First-principles data

Q: What does r2SCAN+rVV10 give for Bi1 Ga2 O5 (space group Pnma, no. 62)?
A: The V/N is 11.5 Å3/atom.

Task: estimate the DFT-r2SCAN result for Co2 Ge1 Si1 (space group P2$_1$, no. 4).
Answer: V/N 11.2 Å3/atom

Task: estimate the DFT-r2SCAN result for Fe1 N2 Ni1 Sr2 (space group P4$_2$/mnm, no. 136).
Answer: V/N 17.1 Å3/atom

Task: estimate the DFT-r2SCAN result for Na2BeO2 (space group I-42d).
Answer: V/N 9.7 Å3/atom
Experimentally, Na2BeO2 (P21) has a volume of 11.89 Å³/atom (diffraction).

Q: What does r2SCAN+rVV10 give for Ni1 Sc2 Se5 (space group P1, no. 1)?
A: The V/N is 22.9 Å3/atom.

Task: estimate the DFT-r2SCAN result for Ga2 Mo1 Si1 (space group Cmcm, no. 63).
Answer: V/N 16.2 Å3/atom

Task: estimate the r2SCAN+rVV10 result for Nb2 Ni3 P4 (space group C2/m, no. 12).
Answer: V/N 13.9 Å3/atom

Task: estimate the r2SCAN+rVV10 result for Au1 Se1 Ta1 (space group Pnma, no. 62).
Answer: V/N 21.4 Å3/atom

Task: estimate the r2SCAN+rVV10 result for Cu1 Ga2 Rh1 S5 (space group Cm, no. 8).
Answer: V/N 19.0 Å3/atom

Task: estimate the DFT-r2SCAN result for C1 O1 Ti2 (space group R$\bar{3}$m, no. 166).
Answer: V/N 10.0 Å3/atom

Task: estimate the r2SCAN+rVV10 result for Ag2 Co1 S3 Zn1 (space group Pm, no. 6).
Answer: V/N 17.4 Å3/atom

Task: estimate the DFT-r2SCAN result for Ba1 Fe1 Te3 (space group P4$_2$/m, no. 84).
Answer: V/N 34.3 Å3/atom

Q: What does DFT-r2SCAN give for B1 Ni6 Si1 (space group Pmc2$_1$, no. 26)?
A: The V/N is 10.0 Å3/atom.

Q: What does r2SCAN+U give for Cu4 Mn2 O8 Te1 Zn1 (space group C2/m, no. 12)?
A: The V/N is 12.8 Å3/atom.

Q: What does DFT-r2SCAN give for Ce1 Ir1 Os1 (space group Imma, no. 74)?
A: The V/N is 18.2 Å3/atom.

Task: estimate the DFT-r2SCAN result for Ba1 P2 Ti1 (space group Cmcm, no. 63).
Answer: V/N 24.5 Å3/atom

Task: estimate the r2SCAN+U result for F3 Na1 V1 (space group Pnma, no. 62).
Answer: V/N 12.2 Å3/atom

Q: What does r2SCAN+rVV10 give for Bi2Pd3S6 (space group C2/m)?
A: The V/N is 20.9 Å3/atom.

Task: estimate the HSE06+D3 result for Mo2 Rh1 Te4 (space group P1, no. 1).
Answer: V/N 23.1 Å3/atom

Task: estimate the r2SCAN+rVV10 result for Co2 Ge1 Te5 (space group P2/m, no. 10).
Answer: V/N 24.2 Å3/atom

Q: What does r2SCAN+rVV10 give for Ag2S2O5 (space group P21/c)?
A: The V/N is 13.9 Å3/atom.

Q: What does DFT-r2SCAN give for B2 F7 Rb1 (space group C2, no. 5)?
A: The V/N is 14.4 Å3/atom.

Task: estimate the DFT-r2SCAN result for B2 Hf5 (space group P$\bar{6}$m2, no. 187).
Answer: V/N 17.1 Å3/atom

Q: What does r2SCAN+rVV10 give for Co1 Ga1 Nb1 S4 (space group Pm, no. 6)?
A: The V/N is 19.1 Å3/atom.

Task: estimate the DFT-r2SCAN result for Ca1 Co1 Cu1 Ti1 V1 (space group P$\bar{3}$m1, no. 164).
Answer: V/N 19.0 Å3/atom

Task: estimate the DFT-r2SCAN result for Al1 N6 Ta3 (space group Cm, no. 8).
Answer: V/N 12.9 Å3/atom

Q: What does r2SCAN+rVV10 give for In1 Rh1 Sb2 (space group P1, no. 1)?
A: The V/N is 24.4 Å3/atom.

Q: What does DFT-r2SCAN give for ZrFe4Be8 (space group I4/mmm)?
A: The V/N is 10.5 Å3/atom.

Task: estimate the r2SCAN+rVV10 result for iridium(IV) selenide (space group P2$_1$/c, no. 14) (no spin).
Answer: V/N 21.1 Å3/atom
As measured, IrSe2 (Pnma) has a volume of 19.35 Å³/atom (diffraction).

Q: What does DFT-r2SCAN give for C2 Ge1 Hf3 (space group Cmcm, no. 63)?
A: The V/N is 14.7 Å3/atom.

Q: What does r2SCAN+rVV10 give for SbTe3 (space group Im-3m) (no spin)?
A: The V/N is 31.4 Å3/atom.

Task: estimate the DFT-r2SCAN result for O5 Rh1 Ti1 Y1 (space group Cmc2$_1$, no. 36).
Answer: V/N 13.0 Å3/atom